Calculated properties

Li3CuCl4 (I-42m); PBEsol; volume: 19.6 Å³ per atom
ordered ZnS0.6Te0.4 (C2), [010] axis strained uniaxially by -1.5%; r2SCAN; volume: 22.7 Å³ per atom
Al3 Cu3 Ni2 (P-62m); revTPSS; volume: 12.2 Å³ per atom
MnPd2Sn (Fm-3m); MACE-MPA-0 (machine-learned potential); volume: 16.5 Å³ per atom [measured: volume 16.25 Å³/atom (diffraction)]
Ag4 Ca1 In2 Sr5 (C2/m); r2SCAN; volume: 30.0 Å³ per atom
YNbO4 (F-43m); r2SCAN+D3(BJ); volume: 32.0 Å³ per atom [measured: YNbO4 (C2/c): volume 12.22 Å³/atom (diffraction)]
CaZnGa3 (I-4m2); r2SCAN; volume: 19.1 Å³ per atom
Al3 Ga1 N3 P1 (Cm), biaxial ε_∥ = -1.5%, (010) plane; HISS; volume: 12.4 Å³ per atom
Hf1 Mg1 Ni2 (Fm-3m); AM05; volume: 14.4 Å³ per atom
ZrTaSeTe3 (P3m1); vdW-DF3-opt2; volume: 26.9 Å³ per atom
Au2 Lu1 Si2 (I4/mmm); PBEsol; volume: 17.7 Å³ per atom
Ti2PtSi2 (Immm); PET-OMat-S (machine-learned potential); volume: 15.1 Å³ per atom